DFT results

Task: estimate the r²SCAN result for a (100)-oriented tetragonal ordered Al₀.₇₅In₀.₂₅ surface (#139) (10.5 Å thin film) (remark: doubtful: it includes the strain energy of another functional's geometry).
Answer: surface energy σ 0.76 J m⁻²

Task: estimate the GGA-PBEsol result for a neutral zinc vacancy (V_Zn) (site 2 of 4) in monoclinic ordered Cd₀.₂Zn₀.₈O (#8) (30-site supercell).
Answer: mean outward displacement of first-shell atoms from the defect site 0.245 Å and largest displacement of a host atom 0.272 Å

Q: What does GGA-PBE give for a fluorine substitutional on oxygen (F_O) in rhombohedral Hf₃O (#167) (sublattice concentration 1/8)?
A: The density of states within about 0.4 eV of the Fermi energy is 0.498 states/eV per atom.

Task: estimate the PBE+D3 result for a nanosheet of GaS.
Answer: conduction band minimum below the vacuum level 4.06 eV

Task: estimate the HSE06@PBE result for a (110)-oriented MgO surface (6.0 Å thin film).
Answer: calculated band-gap energy 3.60 eV
In experiments on bulk MgO (rock salt, Fm-3m), the band gap is 7.7 eV.

Task: estimate the RPBE result for a (010)-oriented orthorhombic NbTi₂N₃ surface (#71) (4.3 Å thin film).
Answer: work function Φ 2.62 eV

Q: What does GGA-PBE give for O3-NaTiO2 (R-3m)?
A: The density of states within about 0.4 eV of the Fermi energy is 0.488 states/eV per atom, the spin polarization near the Fermi level is 20.17 % and the highest spin moment of any atom is 0.387 Bohr magnetons.

Task: estimate the r²SCAN result for Zn substituting for Ga (6-fold site) in InGaSb2 (Cm) (1 in 8).
Answer: lattice parameter along the a axis 6.560 Å, b-axis length 5.562 Å, cell parameter along the c axis 11.16 Å, mean dopant-site bond length (CN = 6) 2.879 Å and per-atom volume change ΔV/V0 -0.454 %

Task: estimate the revPBE result for AgW (Pm-3m).
Answer: calculated band-gap energy 0.00 eV

Q: What does LDA give for orthorhombic Mo₉B₅P (#65) (near configuration) (remark: doubtful: it includes the strain energy of another functional's geometry)?
A: The defect pairing energy (negative when pairing is favourable) is 0.019 eV.

Task: estimate the GGA-PBE result for a (100)-oriented tetragonal ordered Ga₀.₄Al₀.₆As surface (#119) (4.1 Å thin film).
Answer: VBM depth below vacuum 5.47 eV

Task: estimate the GGA-PBEsol result for a (112̄0)-oriented trigonal PbSiGe₂ surface (#156) (6.2 Å thin film).
Answer: surface energy σ 0.56 J m⁻²

Task: estimate the GGA-PBEsol result for an iodine substitutional on selenium (I_Se) (site 1 of 3) in monoclinic Rb₂GeSe₃ (#12) (doped with 5.56% iodine) (remark: doubtful).
Answer: total spin magnetic moment of the cell 1 Bohr magnetons

Q: What does AM05 give for a (112̄0)-oriented trigonal Zn₂SrSb₂ surface (#164) (4.5 Å thin film)?
A: The calculated band-gap energy is 1.45 eV.
In experiments on bulk Zn2SrSb2 (P-3m1), the band gap is 0.27 eV (polycrystal, thermal gap from the Seebeck maximum).

Q: What does HSE06@PBE give for neutral antisite tin on the silicon sublattice (Sn_Si) in cubic ordered Sn₀.₂₅Si₀.₇₅C (#215) (64-site supercell)?
A: The calculated largest energy gap near the Fermi level is 2.459 eV and the calculated energy separation between the highest filled and lowest empty states is 2.459 eV.

Q: What does r²SCAN give for a nanosheet of ordered Hf₀.₅Zr₀.₅S₂?
A: The calculated largest energy gap near the Fermi level is 1.570 eV and the calculated energy separation between the highest filled and lowest empty states is 1.570 eV.